Calculated properties

rock salt ClRb (Fm-3m, #225) was studied in PET-OMAD-S (machine-learned potential), where its bulk modulus equals 16 GPa. Experimentally, ClRb (Fm-3m) has a bulk modulus of 18.7 GPa (4.2 K). C2GaSnV4 (P-6m2, #187) was studied in hybrid DFT (HSE06), where its bulk modulus equals 191 GPa. Within DFT (PBEsol), LaPRh (P-6m2, #187) is found to have a bulk modulus of 125 GPa. Within hybrid DFT (HSE06), Pt3Ta (P4/mmm, #123) is found to have a bulk modulus of 255 GPa.